Simulation summary

Q: What does r2SCAN+D4 give for SeBr2 (Pnn2)?
A: The theoretical band gap is 1.28 eV.

Q: What does r2SCAN meta-GGA give for MgSnP2 (Pna21)?
A: The theoretical band gap is 1.79 eV.

Task: estimate the r2SCAN+U result for Ni3Pt5O12 (Immm).
Answer: theoretical band gap 1.28 eV

Q: What does r2SCAN meta-GGA give for Y2MnCo3 (C2/c)?
A: The theoretical band gap is 0.00 eV.

Q: What does DFT (PBEsol) give for KMnF4 (P21/c)?
A: The theoretical band gap is 1.41 eV.

Task: estimate the DD-r2SCANH result for K2C2 (I4_1/acd).
Answer: theoretical band gap 6.64 eV

Q: What does HSE06 hybrid DFT give for YBiUO6 (P3m1)?
A: The theoretical band gap is 3.00 eV.

Q: What does DFT (PBE) give for AuIn2 (C2/m)?
A: The theoretical band gap is 0.00 eV.
In the lab, AuIn2 (Fm-3m) shows a band gap of 0 eV (a metal, no gap).